Calculated properties

| formula | symmetry | system | theory | remark | result | observed |
|---|---|---|---|---|---|---|
| Ga2Sb | P63/mmc | +1.2% uniaxial strain along [0001] | DFT-HSE06 | without LO-TO splitting | highest phonon wavenumber at q = 0 (without LO–TO splitting) 132 cm-1 | - |
| CaMoO4 | P4/nbm, No. 125 | - | DFT-HSE06 | - | calculated smallest direct gap 4.356 eV | CaMoO4 (I41/a): band gap 4.76 eV (single crystal, optical absorption edge) |
| RbNaMgO2 | C2/c, No. 15 | biaxially strained by -1.5% in the (001) plane | DFT-HSE06 | - | average volume per atom 16 A^3/atom | - |
| Li2InBiTe4 | P2/m, No. 10 | - | PET-OMAD-S (machine-learned potential) | - | modulus of rigidity (Hill average) 21.76 GPa; Hill-averaged Young's modulus 53.25 GPa; VRH Poisson's ratio 0.223; polycrystalline longitudinal elastic wave velocity v_l 3.071 km/s; isotropic aggregate V_S 1.833 km/s; Debye temperature from elastic constants 200.9 K | - |